Simulation summary

crystal	space group	system	method	remark	result	measured
Ca<sub>3</sub>NSb	Pm-3m	-	PBEsol	-	average electron effective mass 0.14 mₑ	-
MoWNSi	Pmm2	-	r²SCAN+SOC	-	calculated energy gap 0.00 eV	-
ScAuGe	P63mc	-1% biaxial strain in the (0001) plane	PBEsol	-	E(ε) − E(0) 3.217 meV atom⁻¹; mean biaxial stress (tension positive) -2.870 GPa	-
In<sub>3</sub>Sc	Pm-3m	fixed LaIn<sub>3</sub> cell	AM05	doubtful	near-Fermi-level density of states (DOS, window half-width ≈ 0.2 eV) 0.527 states/eV per atom	-
antifluorite Mg2Ge	Fm-3m	-	PET-OMAD-S (machine-learned potential)	without LO-TO splitting	highest phonon wavenumber at q = 0 (without LO–TO splitting) 249 cm-1	-
CdBeSSe	P3m1	-	revPBE	-	hole effective mass (harmonic mean over directions) 0.404 mₑ	-
antifluorite Na<sub>2</sub>Se	Fm-3m	-	PBEsol	-	average electron effective mass 0.23 mₑ	-
AgAl	I41/amd	-	PET-OMAD-S (machine-learned potential)	without LO-TO splitting	highest phonon wavenumber at q = 0 (without LO–TO splitting) 289 cm-1	-
ordered AlSb<sub>0.5</sub>P<sub>0.5</sub>	P-4m2	-	r2SCAN	doubtful: it includes the strain energy of another functional's geometry	alloy formation enthalpy from the F-43m parent compounds AlP and AlSb 76.58 meV atom⁻¹	-
Mg3Sb2	P-3m1	-	PBE+D4	-	atomic volume 26.3 Å^3/atom	volume = 26.18 Å³/atom (diffraction)
ScZrN<sub>2</sub>	Pmmn	superlattice period 2 + 2	PBEsol	-	bulk modulus 242 GPa	-
L12 LaPd3	Pm-3m	-	PBEsol	-	atomic volume 17.9 Å^3/atom	volume = 18.85 Å³/atom (diffraction)
CaC2-I	I4/mmm	-1.5% uniaxial strain along [110]	r2SCAN	-	average transverse strain 0.190 %	-
Hg4TeS3	P-43m	-	PET-OMAD-S (machine-learned potential)	-	bulk modulus 52 GPa	-
HfZn3	Fm-3m	-	r2SCAN	-	near-Fermi-level density of states (DOS, window half-width ≈ 0.2 eV) 0.260 states/eV per atom; average v<sub>F</sub> 6.178 10⁵ m/s; modulus of rigidity (Hill average) 33.06 GPa; Young's modulus E in the Hill approximation 90.24 GPa; polarization-averaged intraband plasma energy 4.649 eV; direction-averaged ρλ 16.85 10⁻¹⁶ Ω m²	-
TaAs<sub>2</sub>	C2/m	-	LDA	-	atomic volume 17.4 Å^3/atom	-